Calculated properties

hexagonal GaSe in P-6m2 was studied in DD-r2SCANH, where its theoretical largest energy gap near the Fermi level equals 2.213 eV and its theoretical electronic gap between occupied and empty levels equals 2.213 eV. As measured, it has a band gap of 2.1 eV (10 K, indirect gap). Within TASK, a Cuᵢ[0] center in monoclinic Cd₂SeTe in Pm (24-atom cell) is found to have a theoretical largest energy gap near the Fermi level of 1.155 eV and a theoretical electronic gap between occupied and empty levels of 0.000 eV. A Ba_Ca center in titanite-type CaGe₂O₅ in C2/c (1 in 4) was studied in HSE, where its theoretical largest energy gap near the Fermi level equals 4.340 eV and its theoretical electronic gap between occupied and empty levels equals 4.340 eV. Within HSE, a Na_Ca center in monoclinic Ca₄Bi₆O₁₃ in Pm (1 in 8) is found to have a theoretical largest energy gap near the Fermi level of 1.755 eV, a theoretical electronic gap between occupied and empty levels of 1.236 eV, a M_tot per cell of 1 Bohr magnetons and a maximum spin magnetic moment on a single atom of 0.254 Bohr magnetons. In the lab, undoped Ca4Bi6O13 (Amm2) shows a band gap of 2.82 eV (powder, diffuse reflectance). tetragonal CuAlSnSe₄ in I-4 was studied in LDA, where its theoretical largest energy gap near the Fermi level equals 0.563 eV and its theoretical electronic gap between occupied and empty levels equals 0.563 eV. When CuAlSnSe4 (tetragonal) is measured, the band gap is 1.9 eV. orthorhombic GaAl₅PAs₅ in Pmm2 was studied in DD-PBE0, where its theoretical largest energy gap near the Fermi level equals 1.963 eV and its theoretical electronic gap between occupied and empty levels equals 1.963 eV. Within LDA, ScGa3Al3N7 in Cm is found to have a theoretical largest energy gap near the Fermi level of 2.755 eV and a theoretical electronic gap between occupied and empty levels of 2.755 eV. Bi3SbO7 in P-1 was studied in GGA-PBEsol, where its theoretical largest energy gap near the Fermi level equals 2.189 eV and its theoretical electronic gap between occupied and empty levels equals 2.189 eV. Measurements on it find a band gap of 2.71 eV (powder, UV-vis diffuse reflectance). A Ge_W center in monoclinic SrWO₄ in C2/c (1 in 4) was studied in TPSSh, where its theoretical largest energy gap near the Fermi level equals 3.725 eV, its theoretical electronic gap between occupied and empty levels equals 1.178 eV, its M_tot per cell equals 2 Bohr magnetons and its maximum spin magnetic moment on a single atom equals 0.613 Bohr magnetons. Within SCAN, tetragonal Cs₂GeClBr₅ in I4mm is found to have a theoretical largest energy gap near the Fermi level of 2.926 eV and a theoretical electronic gap between occupied and empty levels of 1.236 eV. Within revPBE0, a Br_Te center in tetragonal RbK₂TeH in P4/mmm (1 in 8) is found to have a theoretical largest energy gap near the Fermi level of 2.375 eV, a theoretical electronic gap between occupied and empty levels of 1.451 eV, a M_tot per cell of 1 Bohr magnetons and a maximum spin magnetic moment on a single atom of 0.012 Bohr magnetons. trigonal Sr₃Al₂MoO₉ in P-3m1 was studied in HSE, where its theoretical largest energy gap near the Fermi level equals 2.974 eV and its theoretical electronic gap between occupied and empty levels equals 2.634 eV. A Liᵢ[0] center in trigonal Al₄As₃Sb in P3m1 (64-atom cell) was studied in r²SCAN, where its theoretical largest energy gap near the Fermi level equals 0.984 eV and its theoretical electronic gap between occupied and empty levels equals 0.000 eV. Within r²SCAN, a Ga_P[0] center (next to 2 Al, 1 Ga and 1 Sc) in orthorhombic Sc₃Ga₂Al₃P₈ in Cmm2 (32-atom cell) is found to have a theoretical largest energy gap near the Fermi level of 0.252 eV and a theoretical electronic gap between occupied and empty levels of 0.252 eV. An O_C center (5-fold site) in orthorhombic Mg₂C₃ in Pnnm (8.33% O) was studied in HSE, where its theoretical largest energy gap near the Fermi level equals 2.377 eV and its theoretical electronic gap between occupied and empty levels equals 2.377 eV. Within HSE, a neutral Ge vacancy (site 1 of 3) in PbGe4O9 in C2 (28-atom cell) is found to have a theoretical largest energy gap near the Fermi level of 2.572 eV, a theoretical electronic gap between occupied and empty levels of 0.357 eV, a M_tot per cell of 0.000 Bohr magnetons and a maximum spin magnetic moment on a single atom of 0.336 Bohr magnetons. Within r²SCAN, Sn substituting for Ga in Sr2CuGaO3S in P4/nmm (25% Sn) (remark: doubtful) is found to have a theoretical largest energy gap near the Fermi level of 0.243 eV. Experiment gives undoped Sr2CuGaO3S (P4/nmm) a band gap of 2.43 eV (powder, diffuse reflectance). Within GGA-PBEsol, a Sn_In center (next to 2 As and 2 P) in triclinic In₂Ga₄P₃As₃ in P1 (1 in 4) is found to have a theoretical largest energy gap near the Fermi level of 0.243 eV and a theoretical electronic gap between occupied and empty levels of 0.000 eV. Li substituting for Sn in SnB2O3F2 in P31m (1 in 8) was studied in vdW-DF, where its theoretical largest energy gap near the Fermi level equals 4.803 eV and its theoretical electronic gap between occupied and empty levels equals 0.000 eV. In the lab, undoped SnB2O3F2 (P31m) shows a band gap of 5.1 eV (powder, UV-vis reflectance). Within DD-r2SCANH, Sb substituting for Se in Ag3TeSe3Br in R3m (1 in 12) is found to have a theoretical largest energy gap near the Fermi level of 1.405 eV, a theoretical electronic gap between occupied and empty levels of 1.405 eV, a M_tot per cell of 1 Bohr magnetons and a maximum spin magnetic moment on a single atom of 0.490 Bohr magnetons. A Bi_Sn center in thoreaulite (Ta₂SnO₆) (1 in 4) was studied in r²SCAN, where its theoretical largest energy gap near the Fermi level equals 2.530 eV and its theoretical electronic gap between occupied and empty levels equals 0.000 eV. Within HSE, a P_As[0] center (site 4 of 6) in rhombohedral Ga₇PAs₆ in R3m (42-atom cell) is found to have a theoretical largest energy gap near the Fermi level of 1.547 eV and a theoretical electronic gap between occupied and empty levels of 1.547 eV. orthorhombic GeS₂ in Fdd2 was studied in r2SCANh, where its theoretical largest energy gap near the Fermi level equals 3.505 eV and its theoretical electronic gap between occupied and empty levels equals 3.505 eV. In the lab, GeS2 (phase not stated) shows a band gap of 3.4 eV. Within GGA-PBEsol, a V_Be[0] center (next to 2 S and 2 Se) in monoclinic Be₂Zn₃SSe₄ in Cm (30-atom cell) is found to have a theoretical largest energy gap near the Fermi level of 2.220 eV and a theoretical electronic gap between occupied and empty levels of 0.000 eV. An Au_Sn center in LiNbO3-type ZnSnO₃ (1 in 8) was studied in DD-r2SCANH (remark: doubtful: the run may have ended in a false, metastable or unconverged electronic or spin state), where its theoretical largest energy gap near the Fermi level equals 1.964 eV and its theoretical electronic gap between occupied and empty levels equals 0.000 eV. Measurements on undoped ZnSnO3 (R3c) find a band gap of 3.4 eV. monoclinic KPbF₂Br in C2/c was studied in HSE, where its theoretical largest energy gap near the Fermi level equals 5.125 eV and its theoretical electronic gap between occupied and empty levels equals 5.125 eV. Within HSE, a Se_Te center in orthorhombic K₂Pd₃Te₄ in Fmmm (1 in 16) is found to have a theoretical largest energy gap near the Fermi level of 1.025 eV and a theoretical electronic gap between occupied and empty levels of 1.025 eV. tetragonal Fr₂AsCl₅ in I4mm was studied in r2SCANh, where its theoretical largest energy gap near the Fermi level equals 4.154 eV and its theoretical electronic gap between occupied and empty levels equals 4.154 eV. Lu substituting for Zr in monoclinic ZrO2 in P21/c (25% Lu) was studied in HSE, where its theoretical largest energy gap near the Fermi level equals 3.639 eV, its theoretical electronic gap between occupied and empty levels equals 1.181 eV, its M_tot per cell equals 1 Bohr magnetons and its maximum spin magnetic moment on a single atom equals 0.751 Bohr magnetons. As measured, undoped ZrO2 (P21/c) has a band gap of 5.5 eV. Within HSE, a Bi_Te center (site 2 of 4) in orthorhombic Te in P2₁2₁2₁ (1 in 32) is found to have a theoretical largest energy gap near the Fermi level of 0.885 eV and a theoretical electronic gap between occupied and empty levels of 0.000 eV. Experimentally, undoped Te (hexagonal, P3121) has a band gap of 0.33 eV. A Mg_Ge center in rhombohedral GeTe (1 in 16) was studied in HSE, where its theoretical largest energy gap near the Fermi level equals 0.907 eV and its theoretical electronic gap between occupied and empty levels equals 0.907 eV. Experiment gives undoped GeTe (R3m) an optical gap of 0.8 eV (crystalline, approximate absorption edge, probably Burstein-shifted above the true gap). orthorhombic Ca₃GeS₄ in Pmm2 was studied in B3PW91, where its theoretical largest energy gap near the Fermi level equals 2.073 eV and its theoretical electronic gap between occupied and empty levels equals 2.073 eV.